First-principles data

AgBiCl4 (space group C2/m) by PBE+D3(BJ) (remark: doubtful) → hole effective mass (harmonic mean over directions) 1.961 m₀
In2AlP2As (space group P3m1) by r2SCAN meta-GGA → bulk elastic modulus 71 GPa
Pb2AlTaO6 (space group P4/mmm) by MACE-MPA-0 (machine-learned potential) → volume per atom 12.7 A^3/atom
OsO3 (space group Pm-3m) by DFT (PBE) → volume per atom 13.4 A^3/atom
HfMoS4 (space group P-6m2), (0001) biaxial strain, ε = -1.5% by PBE+D3(BJ) → perpendicular strain ε⊥ along the (0001) normal 0.435 %
nickeline (NiAs) (space group P63/mmc) by PET-OMat-S (machine-learned potential) → volume per atom 14.4 A^3/atom; vs observed: volume 14.07 Å³/atom (diffraction)
EuFe4Co2Ge6 (space group Cmcm) by PBE+U → volume per atom 14.1 A^3/atom
ScCu2GaO4 (space group P-3m1), (0001) biaxial strain, ε = +3% by PBEsol+U → effective mass of electrons 0.42 m₀
Sn2Ge5Si (space group P3m1), ε_[0001] = +0.75%, uniaxial by PET-OMat-S (machine-learned potential) → volume per atom 26.7 A^3/atom
GaAlCO (space group P3m1) by DFT (PBEsol) → C33 103.1 GPa, C44 68.73 GPa, Poisson's ratio (Hill) 0.301, aggregate compressional wave velocity VP 6.808 km s⁻¹, transverse acoustic velocity vT in polycrystalline form 3.630 km s⁻¹, Debye temperature from elastic constants 531.7 K
Heusler MnPd2Sb (space group Fm-3m), uniaxially strained by +1.6% along [001], zero transverse strain by r2SCAN+rVV10 → net spin moment 1.12 μB/atom; vs observed: unstrained MnPd2Sb (Fm-3m): saturation moment per atom 1.1 μB (powder)
wurtzite SiGe (space group P63mc) by BLYP → calculated bandgap 0.31 eV; vs observed: Si0.5Ge0.5 (alloy, amorphous): optical gap 1.45 eV (film, hydrogenated a-Si,Ge:H, about 50 at.% Ge, glow discharge, Tauc plot)
In2Ga3AlN6 (space group Cm) by DFT (PBE) → volume per atom 13.0 A^3/atom
wurtzite InP, pressure: 1 GPa by DFT (PBEsol) → calculated Eg (direct) 0.727 eV; vs observed: InP (P63mc): band gap 1.42 eV (nanostructure, 300 K, photoluminescence)
MgAl2HfO6 (space group R32) by DFT (PBE) → hole effective mass (harmonic mean over directions) 0.801 m₀
KInTe2 (space group I4/mcm) by PET-MAD-S 1.6 (machine-learned potential) → enthalpy of formation -0.92 eV per atom
Co2HfV2 (space group I4/mmm) by r2SCAN+rVV10 (remark: doubtful: it includes the strain energy of another functional's geometry) → enthalpy of formation 0.15 eV per atom
BaLaSn2O6 (space group R32), pressure: 3 GPa by DFT (PBE) → (V − V0)/V0 -2.261 %
Cu6RuPdN2 (space group P4/mmm) by r2SCAN meta-GGA → net spin moment 0.20 μB/atom
TaVSe5 (space group Pm) by PBE+D3(BJ) (remark: doubtful: the gap is so narrow that the bands may be inverted) → hole effective mass (harmonic mean over directions) 1.352 m₀
NiCl2 (space group P-3m1), pressure: 3 GPa by rev-vdW-DF2 → net spin moment 0.67 μB/atom
NiPdSi2 (space group P21), +4.5% biaxial strain in the (100) plane by AM05 → density of states within about 0.2 eV of the Fermi energy 0.241 states/eV per atom
SnAs2S2Te2 (space group I-4m2) by MACE-MPA-0 (machine-learned potential) → volume per atom 25.7 A^3/atom
Ti4CN3 (space group C2/m), +2% biaxial strain in the (010) plane, other dimensions held by DFT (PBEsol) → density of states within about 0.2 eV of the Fermi energy 0.392 states/eV per atom
CdPbSSe (space group R3m) by AM05 (remark: without LO-TO splitting) → top zone-centre optical mode 204 1/cm
AgGaSeTe (space group Fmmm) by PET-OMat-S (machine-learned potential) (remark: without LO-TO splitting) → top zone-centre optical mode 255 1/cm
V4CN3 (space group Pmmm) by DFT (PBEsol) → density of states within about 0.2 eV of the Fermi energy 0.737 states/eV per atom
Zn3SSeTe (space group Cm), ε_[010] = -0.8%, uniaxial by revPBE+D3(BJ) → elastic strain energy 0.285 meV/atom, tension-positive uniaxial stress -0.539 GPa
β-Zn2V2O7, ε_[100] = -3.6%, uniaxial by DFT-LDA → effective mass of electrons 1.34 m₀
SnSiO4 (space group Pc), +2% biaxial strain parallel to (001), zero out-of-plane strain by DFT (PBEsol) (remark: doubtful) → hole effective mass (harmonic mean over directions) 5.385 m₀
HfZrO4 (space group Pmmn) by DFT-LDA → volume per atom 10.7 A^3/atom
Ag6S2HCl (space group C2) by PBE+D4 → effective mass of electrons 0.32 m₀